First-principles data

| Compound | Space group | Case | Theory | Remark | Result | measured |
|---|---|---|---|---|---|---|
| LaCuSb2 | P4/nmm | wavelength: 633, thickness: 10 | r2SCAN+rVV10 | - | chroma C* 1; share of sunlight that a flat surface absorbs 48 %; share of daylight that a film 10 nm thick passes 27 %; width of the hyperbolic range of photon energy 0.76 eV | - |
| LiCa2AlC2 | Ibam | - | r2SCAN+rVV10 | - | net magnetic moment 0.00 μB/atom | - |
| LiCaAl4 | F-43m | - | r2SCAN | - | share of sunlight that a flat surface absorbs 30 %; plasmonic quality −ε1/ε2 at 300 nm 1.00; reflectance at 300 nm 64 %; transmittance of daylight through a film 10 nm thick 32 %; contrast of the reflectance between polarisations at 300 nm 0 points | - |
| TeSe | P1 | - | r2SCAN with independent particles and G0W0's gap, where absorption reaches 1 per μm | by direct transitions alone, 0.09 eV above the indirect gap | photon energy at which absorption reaches 1 per μm 1.12 eV | - |
| LaIr3Si2 | P6/mmm | - | r2SCAN | - | highest vibration at Γ, without the longitudinal shift 427 cm⁻¹; lowest optical vibration 70 cm⁻¹; frequency of La in step with its own copies 105 cm⁻¹ | - |
| Ti2Al7C | R-3m | - | r2SCAN | - | formation energy -0.27 eV/atom | - |
| Ca3Al2N4 | P2_1/c | - | r2SCAN | - | density 3.13 g/cm³; energy above competing phases -14 meV/atom; cohesive energy 4.96 eV/atom | Ca3Al2N4 (monoclinic, second polymorph): density = 3.166 g/cm³ (single crystal, calculated from X-ray cell) |
| Sr(N3)2 | I4_1/amd | - | r2SCAN | - | formation energy -0.12 eV/atom | Sr(N3)2 (Fddd): formation enthalpy = 8.8 kJ/mol (298 K) |
| Li2CoO3 | Fddd | - | derived from harmonic phonons (r2SCAN+U, with PBEsol+U's Born charges) | - | harmonic heat capacity per volume at 298 K by r2SCAN+U 3.70 MJ/(m³·K) | - |
| CsNa2NbSe4 | I-42m | - | the Bethe-Salpeter equation (on r2SCAN's bands) | - | total oscillator strength of the first bright exciton 0.50 per nm³; height of the lowest singlet exciton above the lowest triplet 152.9 meV; best-polarised oscillator strength of the first bright exciton 1.5 per nm³; binding energy of the lowest singlet exciton by the Bethe-Salpeter equation 0.893 eV; height of the first bright exciton above the lowest singlet 232 meV; separation of the lowest singlet from the first that isn't dark 0.000 meV | - |
| BaPbF6 | P-1 | - | r2SCAN+rVV10 | - | volume 14.8 Å³/atom | BaPbF6 (R-3m): volume = 15.08 Å³/atom (diffraction) |
| Mg3B4 | Immm | - | r2SCAN | - | volume 11.1 Å³/atom | - |